{"formula": "CaMnSb2", "sg": "P4/nmm", "xc": "r2SCAN", "site magnetic moment (max.) [Bohr magnetons]": 4.11, "magnetization [T]": 0.00, "unsigned degree of spin polarisation at E_F [%]": 0.00, "energy of the lowest non-ferromagnetic order relative to the ferromagnetic state [meV per magnetic atom]": -311}
{"formula": "EuSnI4", "sg": "P2/m", "xc": "HSE06", "theoretical energy band gap [eV]": 2.55}
{"formula": "Zn5Se4S", "sg": "I-4", "xc": "GW (G0W0@HSE06)", "theoretical energy band gap [eV]": 3.15, "expt.": "ZnS0.2Se0.8 (P63mc): band gap = 2.84 eV (nanostructure, UV-vis absorption edge)"}
{"formula": "WO(PO4)", "sg": "P21", "xc": "r²SCAN+U+rVV10", "B_0 [GPa]": 61}
{"formula": "Sc3Ni3Ga (112)", "sg": "Cmcm", "case": "spin polarization neglected", "xc": "r2SCAN", "vacuum work function [eV]": 3.67}
{"formula": "Ag2I3Br", "sg": "P21/m", "case": "(10-1) surface", "xc": "r²SCAN+rVV10", "surface energy σ [J/m²]": 0.14}
{"formula": "BaP3", "sg": "C2/m", "xc": "r2SCAN", "volume [Å³/atom]": 25.0}
{"formula": "BaLa2Co", "sg": "P-3m1", "xc": "r2SCAN", "remark": "the magnetic order is undecided", "net magnetic moment μ [μB/atom]": 0.13}
{"formula": "Ni2TiAl", "sg": "Fm-3m", "case": "(211) surface, no spin", "xc": "r2SCAN", "vacuum work function [eV]": 4.01}
{"formula": "Ti4Al3", "sg": "I4/mmm", "xc": "r²SCAN+rVV10", "ΔH_f [eV/atom]": -0.38}
{"formula": "BaNiIr2", "sg": "R3m", "xc": "PBEsol+DMFT at 600 K with a fixed double counting", "relative DMFT spectral weight of the magnetic ions at the poorer gap edge (taken as 0 for no gap or a gap set by a wide band) [%]": 0.00}
{"formula": "Sr2Cu2CoO2S2", "sg": "I4/mmm", "case": "(105) surface", "xc": "r2SCAN", "ionization potential [eV]": 3.68}
{"formula": "HfZrN", "sg": "Pmn21", "xc": "r2SCAN", "net magnetic moment μ [μB/atom]": 0.00}
{"formula": "Zr4ZnO2", "sg": "Cmcm", "xc": "r2SCAN", "net magnetic moment μ [μB/atom]": 0.00}
{"formula": "Y2Hf2N3 (01-15)", "sg": "R-3m", "xc": "r2SCAN", "surface energy σ [J/m²]": 1.20}
{"formula": "Th2NiC (150)", "sg": "Cmcm", "case": "spin polarization neglected", "xc": "r2SCAN", "surface energy σ [J/m²]": 1.39}
{"formula": "TbCrB4", "sg": "Pbam", "xc": "r2SCAN", "volume [Å³/atom]": 9.9}
{"formula": "Ag6AlF12", "sg": "R-3", "xc": "r2SCAN", "remark": "the magnetic order is undecided", "net magnetic moment μ [μB/atom]": 0.16}
{"formula": "Zr2IrAl3 (21-31)", "sg": "R-3m", "xc": "r2SCAN", "surface energy σ [J/m²]": 2.07}
{"formula": "LuInO3", "sg": "Ibca", "xc": "r²SCANh", "net magnetic moment μ [μB/atom]": 0.00}
{"formula": "Ga2Se5", "sg": "C2", "xc": "vdW-DF3-opt2", "ΔH_f [eV/atom]": -0.38}
{"formula": "CsCuO", "sg": "I4/mmm", "xc": "r2SCAN", "volume [Å³/atom]": 24.5, "expt.": "CsCuO (Ama2): volume = 25.60 Å³/atom (diffraction)"}
{"formula": "Sr3SnS4", "sg": "Pmmm", "xc": "r2SCAN", "mass density [g/cm³]": 3.92, "energy above the lowest-energy combination of other phases [meV per atom]": 41, "cohesive energy per atom [eV/atom]": 4.49}
{"formula": "Hf3ZrN", "sg": "Cm", "xc": "r2SCAN", "ΔH_f [eV/atom]": -0.81}